DFT results

Task: estimate the HSE06 result for Ca2RuAlO6 [Fm-3m] (remark: not the ground state).
Answer: calculated band gap 1.77 eV

Q: What does GGA-PBEsol give for HfNb₂TiO₈ [Imm2]?
A: The calculated band gap is 0.00 eV.

Q: What does mTASK give for the (0001) surface of trigonal Na3InCl6 [P-31c] (6.2 Å film)?
A: The calculated band gap is 5.90 eV.

Q: What does HSE06 give for the (101̄0) face of MnNi₃Ga₂ [P3̄m1] (10.5 Å film)?
A: The calculated band gap is 0.00 eV.

Task: estimate the HSE06 result for Y5Te [P4/mmm].
Answer: calculated band gap 0.00 eV

Q: What does HSE06 give for MgAg₂GeTe₄ [I4̄2m]?
A: The calculated band gap is 0.82 eV.

Q: What does r²SCAN give for Cs₂U₂O₆BrCl [Pm]?
A: The calculated band gap is 2.10 eV.

Q: What does HSEsol give for a (010)-oriented film of Au₄CuGa (about 11 Å thick ({001} on the underlying tetragonal axes))?
A: The calculated band gap is 0.00 eV.

Task: estimate the GGA-PBEsol result for La₄Ni₄Fe₃RuAl₈ [I4̄2m].
Answer: calculated band gap 0.00 eV

Q: What does HISS+SOC give for TaNi [P4/nmm]?
A: The calculated band gap is 0.00 eV.

Task: estimate the HSE12s result for the (110) face of LaBiO₂Se [P2₁/m] (10.3 Å film).
Answer: calculated band gap 2.81 eV

Task: estimate the HSE06 result for TaRu₂In [Fm3̄m] (remark: doubtful).
Answer: calculated band gap 0.43 eV

Task: estimate the HSE06 result for the (100) surface of Pd3In2As [Cmc21] (11.6 Å film).
Answer: calculated band gap 0.00 eV

Task: estimate the HSE06 result for a (010)-oriented film of Sr₂ScSbO₆ (about 11 Å thick, with S for the outermost O).
Answer: calculated band gap 2.20 eV

As measured, GaAs (zincblende, F-43m) has a band gap of 1.4 eV.
Task: estimate the HSE06 result for rock salt gallium arsenide.
Answer: calculated band gap 0.00 eV

Task: estimate the vdW-DF-cx result for the (100) face of LaPdAuGe₂ [P4/nmm] (6.6 Å film).
Answer: calculated band gap 0.00 eV

Q: What does HSE06 give for the (010) surface of VW2GeSi5 [Fmm2] (13.6 Å film)?
A: The calculated band gap is 0.00 eV.

Task: estimate the HSE06 result for the (110) face of Fe₃Co₃Pt₂Ni₂ [P4mm] (7.9 Å film).
Answer: calculated band gap 0.00 eV

Task: estimate the HSE06 result for the (100) surface of B19 TiPd [Pmma] (13.6 Å film).
Answer: calculated band gap 0.00 eV

Task: estimate the HISS result for the (100) face of YRuSi [P4/nmm] (6.2 Å film).
Answer: calculated band gap 0.00 eV

Q: What does HSE06 give for the (010) face of Ti₅Sb [Cmmm] (13.0 Å film)?
A: The calculated band gap is 0.00 eV.

Task: estimate the HISS result for the (001) face of Sr₂Pt₂Al₃ [C2/m] (12.9 Å film).
Answer: calculated band gap 0.00 eV

In experiments on CaZnOS (P63mc), the optical gap is 4.5 eV (the peak of the host exciton's band, not its onset, at 10 K, by luminescence excitation spectroscopy, on a powder).
Q: What does HSE06 give for the (112̄0) face of calcium zinc oxysulfide (CaZnOS) [P6₃mc] (9.3 Å film)?
A: The calculated band gap is 3.94 eV.

Q: What does HSE06 give for the (100) face of Sr₂ZnSb₂ [Cmc2₁] (9.2 Å film)?
A: The calculated band gap is 1.10 eV.